| crystal | symmetry | system | method | remark | result | experiment |
|---|---|---|---|---|---|---|
| Sn3PbSe2S2 | P4/mmm | - | hybrid DFT (HSE06) | - | calculated E_g 0.00 eV | - |
| MgGeO3 (001) surface | C2/m | film 12.5 angstroms in thickness | DFT-LDA | - | calculated E_g 2.35 eV | bulk MgGeO3 (Pbca): optical gap 5.68 eV (polycrystal, 295 K, diffuse reflectance) |
| CsNaCl2 | R-3m | - | DFT (PBE) | - | unit-cell parameter a 4.443 Å; lattice parameter c 22.73 Å; ρ_calc 2.907 g/cm^3; average nearest-neighbor distance ⟨d_NN⟩ 3.090 Å; shortest interatomic distance d_min 2.976 Å | - |
| SnPtS4 | - | sheet | HSE03 | - | IP 6.60 eV | - |
| InAlN2 | Cm | - | DFT (r2SCAN) | - | unit-cell parameter a 12.19 Å; b 3.306 Å; lattice parameter c 7.921 Å | - |
| BaLaCuBO5 | P4bm | - | DFT (PBEsol) | - | cell volume per atom 12.7 A^3/atom | volume 12.96 Å³/atom (diffraction) |
| BiSb3Se4Te2 | - | neutral antimony vacancy (site 3 of 3) in a sheet, simulation box of 20 atoms | DFT (r2SCAN) | - | vertical height h between the lowest and highest atoms 7.436 Å; avg. 1NN radial relaxation around the defect (+ outward, − inward) 0.051 Å; maximum atomic displacement in the host lattice 0.411 Å | - |
| IrCu | R-3m | - | vdW-DF-cx | - | near-Fermi-level density of states (DOS, window half-width ≈ 0.2 eV) 1.159 states/eV per atom; average v_F 3.745 10⁵ m/s | - |
| ordered BaZr0.5Ti0.5O3 | Fm-3m | - | DFT (PBEsol) | - | cell volume per atom 13.7 A^3/atom | - |
| FeTi2S4 (001) surface | C2/m | film 15.2 angstroms in thickness | DFT (PBE) | doubtful: it includes the strain energy of another functional's geometry | E_surf 1.52 J m-2 | - |
| Ni2Ag3 | - | (100) film, with a thickness of about 8 Å | DFT (PBEsol) | doubtful | near-Fermi-level density of states (DOS, window half-width ≈ 0.2 eV) 0.901 states/eV per atom; spin polarization around the Fermi energy -29.69 % | - |
| SrHg (110) surface | Pm-3m | film 11.4 angstroms in thickness | RPBE | - | E_surf 0.70 J m-2 | - |